Simulation summary

Within GGA-PBEsol, AmCl3 (americium(III) chloride) (P63/m, hexagonal) is found to have a length of lattice vector a of 7.334 Å, a c of 4.121 Å, a volumetric mass density of 6.046 g cm⁻³ and a mean nearest-neighbour distance of 2.827 Å. When AmCl3 (P63/m) is measured, a = 7.382, c = 4.214 Å (hexagonal) and the density is 5.78 g/cm³ (hexagonal, 293 K). Pd4Zn3Al (I4/mmm) was studied in r²SCAN, where its length of lattice vector a equals 4.383 Å, its c equals 11.64 Å, its volumetric mass density equals 9.633 g cm⁻³ and its mean nearest-neighbour distance equals 2.625 Å. Within r²SCAN, La3 Pd4 Si4 (Immm, orthorhombic) is found to have a length of lattice vector a of 4.266 Å, a b of 4.291 Å, a c of 24.64 Å, a volumetric mass density of 7.029 g cm⁻³ and a mean nearest-neighbour distance of 2.662 Å. In experiments on it, a = 4.225, c = 24.551 Å (X-ray diffraction, on the paper's own axes). Zr2Ti2Ru3N7 (R3m) (-1% biaxial strain in the (0001) plane) was studied in r²SCAN, where its length of lattice vector a equals 3.155 Å, its c equals 50.00 Å, its volumetric mass density equals 7.852 g cm⁻³, its mean nearest-neighbour distance equals 2.109 Å, its shortest Ti nearest-neighbour distance equals 2.015 Å and its maximum first-shell bond length around titanium equals 2.288 Å. Mo5 Nb1 Ti1 (Fmm2, orthorhombic) was studied in r²SCAN, where its length of lattice vector a equals 3.170 Å, its b equals 4.521 Å, its c equals 31.44 Å, its volumetric mass density equals 9.149 g cm⁻³, its mean nearest-neighbour distance equals 2.715 Å and its shortest Ti nearest-neighbour distance equals 2.726 Å. Within r²SCAN, Ge1 Si5 (P-3m1, trigonal) is found to have a length of lattice vector a of 3.872 Å, a c of 18.97 Å, a volumetric mass density of 2.873 g cm⁻³ and a mean nearest-neighbour distance of 2.365 Å. Within r2SCAN+rVV10, Hf4 S4 Se6 Sn1 (P3m1, trigonal) (+1% strain applied along the [1-100] axis) is found to have a length of lattice vector a of 3.740 Å, a c of 30.41 Å, a volumetric mass density of 6.506 g cm⁻³, a mean nearest-neighbour distance of 2.615 Å, a shortest Hf nearest-neighbour distance of 2.545 Å and a maximum first-shell bond length around hafnium of 2.681 Å. corundum-type Mg4Ta2O9 (P-3c1) was studied in GGA-PBEsol, where its length of lattice vector a equals 5.159 Å, its c equals 14.01 Å, its volumetric mass density equals 6.201 g cm⁻³, its mean nearest-neighbour distance equals 1.968 Å, its shortest O nearest-neighbour distance equals 1.907 Å and its maximum first-shell bond length around oxygen equals 2.189 Å. Experiment gives it a = 5.165, c = 14.046 Å (diffraction). Within r²SCAN, ordered CoGa0.75Al0.25 (R-3m, rhombohedral) (pressure: 3 GPa) is found to have a length of lattice vector a of 3.995 Å, a c of 19.57 Å, a volumetric mass density of 8.690 g cm⁻³, a mean nearest-neighbour distance of 2.436 Å, a shortest Co nearest-neighbour distance of 2.426 Å and a maximum first-shell bond length around cobalt of 2.468 Å. Bi1 Lu2 O2 (I4/mmm, tetragonal) (pressure: 4 GPa) was studied in r²SCAN, where its length of lattice vector a equals 3.754 Å, its c equals 12.95 Å, its volumetric mass density equals 10.75 g cm⁻³, its mean nearest-neighbour distance equals 2.419 Å, its shortest O nearest-neighbour distance equals 2.170 Å and its maximum first-shell bond length around oxygen equals 2.170 Å. Experiment gives Bi1 Lu2 O2 (ThCr2Si2 type, I4/mmm) at ambient pressure a = 3.806, c = 13.023 Å (polycrystal, oxygen-deficient, nominal Lu2O0.7Bi2.0, powder XRD Rietveld). Ge6 Hf4 Pt7 (Im-3m, cubic) (pressure: 2.5 GPa) was studied in r²SCAN, where its length of lattice vector a equals 8.241 Å, its volumetric mass density equals 14.92 g cm⁻³ and its mean nearest-neighbour distance equals 2.650 Å. Al4 Ga4 S1 Se7 (P3m1, trigonal) ((0001) biaxial strain, ε = +3%) was studied in HSE06+D3, where its length of lattice vector a equals 3.837 Å, its c equals 32.38 Å, its volumetric mass density equals 3.907 g cm⁻³, its mean nearest-neighbour distance equals 2.465 Å, its shortest Ga nearest-neighbour distance equals 2.406 Å and its maximum first-shell bond length around gallium equals 2.496 Å. Cl8 Ge3 (F-43c, cubic) (pressure: 6 GPa) was studied in r2SCAN+D3(BJ), where its length of lattice vector a equals 15.93 Å, its volumetric mass density equals 3.294 g cm⁻³, its mean nearest-neighbour distance equals 2.112 Å, its shortest Ge nearest-neighbour distance equals 2.084 Å, its maximum first-shell bond length around germanium equals 2.357 Å and its (V − V_0)/V_0 equals -22.87 %. Within r²SCAN, Al1 C1 O1 Y1 (R-3m, rhombohedral) is found to have a length of lattice vector a of 3.457 Å, a c of 30.95 Å, a volumetric mass density of 4.474 g cm⁻³, a mean nearest-neighbour distance of 2.037 Å, a shortest O nearest-neighbour distance of 1.815 Å and a maximum first-shell bond length around oxygen of 1.815 Å. Within r²SCAN, VW (Cmmm) is found to have a length of lattice vector a of 3.080 Å, a b of 4.442 Å, a c of 4.266 Å, a volumetric mass density of 13.36 g cm⁻³, a mean nearest-neighbour distance of 2.631 Å and a minimum distance from W to any other atom of 2.631 Å. Within r²SCAN, Ag5 Cu4 (I4/mmm, tetragonal) is found to have a length of lattice vector a of 2.899 Å, a c of 31.59 Å, a volumetric mass density of 9.927 g cm⁻³ and a mean nearest-neighbour distance of 2.658 Å. Within GGA-PBEsol, Zn2Cd2SSeTe2 (Amm2) is found to have a length of lattice vector a of 4.200 Å, a b of 8.551 Å, a c of 12.06 Å, a volumetric mass density of 5.533 g cm⁻³, a mean nearest-neighbour distance of 2.510 Å and a shortest S nearest-neighbour distance of 2.420 Å. Ti4Mn3Fe (I4/mmm) (-1.6% uniaxial strain along [001]) was studied in r²SCAN, where its length of lattice vector a equals 4.200 Å, its c equals 23.26 Å, its volumetric mass density equals 6.671 g cm⁻³, its mean nearest-neighbour distance equals 2.549 Å, its shortest Ti nearest-neighbour distance equals 2.546 Å and its maximum first-shell bond length around titanium equals 2.564 Å. Ag2Mo2O7 (P-1) was studied in GGA-PBEsol, where its length of lattice vector a equals 5.998 Å, its b equals 7.413 Å, its c equals 7.590 Å, its volumetric mass density equals 5.863 g cm⁻³ and its mean nearest-neighbour distance equals 1.861 Å. Measurements on Ag2Mo2O7 (P-1) find a = 6.097, b = 7.507, c = 7.678 Å (295 K, powder XRD, on the paper's own axes). Within GGA-PBEsol, Au7 Ga2 In2 (C2/m, monoclinic) (pressure: 5 GPa) is found to have a length of lattice vector a of 11.89 Å, a b of 8.768 Å, a c of 4.151 Å, a volumetric mass density of 14.22 g cm⁻³, a mean nearest-neighbour distance of 2.598 Å and a shortest Au nearest-neighbour distance of 2.532 Å. Ga2SSe2 (I41md) (at 2 GPa) was studied in HSE, where its length of lattice vector a equals 6.896 Å, its c equals 10.99 Å, its volumetric mass density equals 4.185 g cm⁻³, its mean nearest-neighbour distance equals 2.290 Å and its mean bond length between the Ga site and its 4 nearest neighbours equals 2.378 Å. ordered In2.5Ga0.5Te4 (I-4, tetragonal) (-3% strain applied along the [001] axis) was studied in r²SCAN, where its length of lattice vector a equals 10.26 Å, its c equals 8.738 Å, its volumetric mass density equals 6.005 g cm⁻³, its mean nearest-neighbour distance equals 2.818 Å, its shortest In nearest-neighbour distance equals 2.836 Å and its maximum first-shell bond length around indium equals 3.200 Å. Within rVV10, Mo2 Re1 S8 Sn1 (Amm2, orthorhombic) is found to have a length of lattice vector a of 12.09 Å, a b of 6.719 Å, a c of 11.73 Å, a volumetric mass density of 5.250 g cm⁻³ and a mean nearest-neighbour distance of 2.456 Å. Within r²SCAN, Mo3 Pt5 (P4/mmm, tetragonal) is found to have a length of lattice vector a of 2.745 Å, a c of 16.13 Å, a volumetric mass density of 17.25 g cm⁻³, a mean nearest-neighbour distance of 2.728 Å and a minimum distance from Pt to any other atom of 2.718 Å.